First-principles data

According to hybrid DFT (HSE06), an AgBa5Zn4(110) slab (P4/mmm) (8.5 Å thick) has a computed band gap of 0.00 eV.
According to DFT (PBEsol), Al2Ga8IrRh (I422) has a computed band gap of 0.00 eV.
At the hybrid DFT (HSE06) level, the (110) surface of Ta3Cr (P4/mmm) (4.5 Å film) shows a computed band gap of 0.00 eV.
At the GAM level, Ru4Sc3V (P4/mmm) shows a computed band gap of 0.00 eV.
At the optB88-vdW level, the (10-10) surface of CaCuSn (P-62m) (19.1 Å film) shows a computed band gap of 0.00 eV.
At the HISS level, half-Heusler HfPbPt shows a computed band gap of 1.03 eV.
At the hybrid DFT (HSE06) level, CuMn4S8 (F-43m) (remark: not the ground state) shows a computed band gap of 0.00 eV.
According to DFT (r2SCAN), a Bi2MgZr6(10-10) slab (P-62m) (13.5 Å thick) has a computed band gap of 0.00 eV.
According to HSEsol, a HfMn2O8W(010) slab (Cmmm) (10.5 Å thick) (remark: not the ground state) has a computed band gap of 2.39 eV.
According to HSEsol+SOC, an anti-K2NiF4-type Br2K4O(100) slab (10.2 Å thick) has a computed band gap of 2.25 eV.
At the HSE12s level, a nanosheet of Cl3Co (R-3) (thickness 1 layer) shows a computed band gap of 3.81 eV.
According to hybrid DFT (HSE06), AlNi4ZnZr2 (P-3m1) has a computed band gap of 0.00 eV.
According to HSEsol, a (11-20) film of Sc2InS (about 9 Å thick (on the ordered crystal's own axes), with O for the outermost S) has a computed band gap of 0.00 eV.
According to DFT (PBEsol), the (11-20) surface of Mg2CdZnSe4 (P3m1) (10.4 Å film) has a computed band gap of 1.95 eV.
At the DFT (PBEsol) level, AlAs3In5PSb2 (Pm) shows a computed band gap of 0.00 eV.
At the DFT (r2SCAN) level, a GaGe2Ni2(010) slab (Pmmn) (8.2 Å thick) shows a computed band gap of 0.00 eV.
At the evGW0@r2SCAN level, antifluorite Mg2Si shows a computed band gap of 0.58 eV. Experimentally, Mg2Si (Fm-3m) has a band gap of 0.77 eV (cubic).
At the WC level, a Pt2Sc3Sn3(10-10) slab (P-62m) (12.8 Å thick) shows a computed band gap of 0.00 eV.
According to N12, FeSi-type RuSi (P2_13) has a computed band gap of 0.24 eV. In experiments on RuSi (P213), the band gap is 0.26 eV (electrical transport).
According to DFT (r2SCAN), a CoFe5Ni4(110) slab (P4/mmm) (5.2 Å thick) has a computed band gap of 0.00 eV.
According to hybrid DFT (HSE06), Ga4NAsPSb (C2) has a computed band gap of 1.37 eV.
According to DFT-LDA, an Ag4Au(110) slab (I4/mmm) (8.1 Å thick) has a computed band gap of 0.00 eV.
At the hybrid DFT (HSE06) level, an AlIr2TiY(100) slab (I-4m2) (8.0 Å thick) shows a computed band gap of 0.00 eV.
At the hybrid DFT (HSE06) level, an AlGaHf(001) slab (P4/nmm) (7.0 Å thick) shows a computed band gap of 0.00 eV.
According to DFT (PBEsol), the (010) surface of Ga2V2O7 (C2/m) (8.5 Å film) has a computed band gap of 0.00 eV.
According to hybrid DFT (HSE06), Cs2F12La2PbSn (P3) has a computed band gap of 5.48 eV.
At the HISS level, CaO6PdSe (P312) shows a computed band gap of 4.53 eV.
At the hybrid DFT (HSE06) level, a Ru4TaTi3(110) slab (P4/mmm) (4.3 Å thick) shows a computed band gap of 0.00 eV.
At the r2SCAN+D3(BJ) level, MoTaTe4 (Pmn2_1) shows a computed band gap of 0.00 eV.
At the HSEsol level, the (100) surface of Ag2CuInS4 (I-4) (14.0 Å film) shows a computed band gap of 0.00 eV.
At the hybrid DFT (HSE06) level, the (110) surface of La5AgIn4 (P4/mmm) (10.4 Å film) shows a computed band gap of 0.00 eV.
At the hybrid DFT (HSE06) level, AgCNTe (Pnnm) shows a computed band gap of 2.73 eV.